Computed values

At the PET-OMat-S (machine-learned potential) level, CdCo₂O₃ [C2/m, monoclinic] (remark: doubtful) shows a bulk elastic modulus of 146 GPa.
According to r2SCAN, SnGe [P63mc] has a bulk elastic modulus of 56 GPa.
According to LDA, Sc₂Ge₂S₅ [P3̄m1, trigonal] has a bulk elastic modulus of 54 GPa.
Measurements on SnSe (Pnma) find a bulk modulus of 31.1 GPa (alpha-SnSe, GeS type, orthorhombic Pnma, synchrotron powder XRD in DAC). At the LDA level, alpha-tin(II) selenide [Pnma, orthorhombic] shows a bulk elastic modulus of 38 GPa.
At the PBE+D3(BJ) level, AlBNSb [P6̄m2, hexagonal] shows a bulk elastic modulus of 70 GPa.
According to SevenNet-l3i5 (machine-learned potential), Hf₄Al₂CN [P3̄m1, trigonal] has a bulk elastic modulus of 141 GPa.
Measurements on unstrained CdS (greenockite, P63mc) find a bulk modulus of 62.7 GPa (single crystal, 298 K, adiabatic). At the PET-OMAD-S (machine-learned potential) level, CdS [F-43m] (on the lattice of CdSe) shows a bulk elastic modulus of 33 GPa.
At the MACE-MPA-0 (machine-learned potential) level, Ba₂OsAlO₆ [Fm3̄m, cubic] (remark: not the ground state) shows a bulk elastic modulus of 155 GPa.
At the MACE-MPA-0 (machine-learned potential) level, Cd₄AgGaO₆ [P2/m, monoclinic] shows a bulk elastic modulus of 94 GPa.
According to PET-OMat-S (machine-learned potential), PtCoB₂ [I4̄m2, tetragonal] has a bulk elastic modulus of 280 GPa.
Experiment gives Ge (Fd-3m) a bulk modulus of 77 GPa (experimental reference value). According to PBEsol, germanium has a bulk elastic modulus of 68 GPa.
At the PBEsol level, L12 ScPt₃ [Pm3̄m, cubic] shows a bulk elastic modulus of 228 GPa.
At the r2SCAN level, Hg₂Zn₄Se₃Te₃ [P3m1, trigonal] shows a bulk elastic modulus of 51 GPa.
At the SevenNet-0 (machine-learned potential) level, HfZrTi₄N₆ [C2/m, monoclinic] shows a bulk elastic modulus of 264 GPa.
According to PBEsol, YAl₃O₆ [R3̄, rhombohedral] has a bulk elastic modulus of 170 GPa.
As measured, Hf (hcp, P63/mmc) has a bulk modulus of 108 GPa. According to AM05, fcc hafnium metal has a bulk elastic modulus of 114 GPa.
According to SevenNet-l3i5 (machine-learned potential), In₆PAs₅ [P3m1, trigonal] has a bulk elastic modulus of 50 GPa.
According to PBEsol, MnZn₃ [Pm3̄m, cubic] (remark: not the ground state) has a bulk elastic modulus of 103 GPa.
At the EAM (force field) level, NiAg₇ [Cmmm, orthorhombic] shows a bulk elastic modulus of 113 GPa.
When InSb (F-43m) is measured, the bulk modulus is 47.4 GPa (zincblende). At the optB88-vdW level, zinc-blende InSb [F-43m] shows a bulk elastic modulus of 38 GPa.
According to SevenNet-l3i5 (machine-learned potential), CsCl-type MgPd [Pm3̄m, cubic] has a bulk elastic modulus of 97 GPa.
According to PET-MAD-S 1.6+D3(BJ) (machine-learned potential), Al2SeS [P-6m2] has a bulk elastic modulus of 42 GPa.
At the PBE level, Ga₂AlP₂As [P3m1, trigonal] shows a bulk elastic modulus of 72 GPa.
When VI2 (P-3m1) is measured, the bulk modulus is 27.4 GPa. At the PET-OMat-S+D3(BJ) (machine-learned potential) level, vanadium(II) iodide [P3̄m1, trigonal] shows a bulk elastic modulus of 23 GPa.
According to rev-vdW-DF2, tungsten telluride [R3m, rhombohedral] has a bulk elastic modulus of 40 GPa.
According to PET-OMat-S (machine-learned potential), MnPtTe₂ [Imm2, orthorhombic] has a bulk elastic modulus of 70 GPa.
According to PBE, Hg3SeTe2 [P3m1] has a bulk elastic modulus of 36 GPa.
At the Stillinger-Weber (force field) level, CdHg5Te6 [P31m] shows a bulk elastic modulus of 42 GPa.
According to LDA, MoSnS₄ [P6̄m2, hexagonal] (remark: doubtful: the cell is unstable against strain in DFT) has a bulk elastic modulus of 60 GPa.
At the LDA level, SnZnSeTe [P4/mmm, tetragonal] shows a bulk elastic modulus of 62 GPa.
At the r2SCAN+D3(BJ)-ATM level, GaBNP [P3m1, trigonal] shows a bulk elastic modulus of 174 GPa.
According to PET-MAD-S 1.6 (machine-learned potential), Hf₂Ti₂C₃N [R3m, rhombohedral] has a bulk elastic modulus of 229 GPa.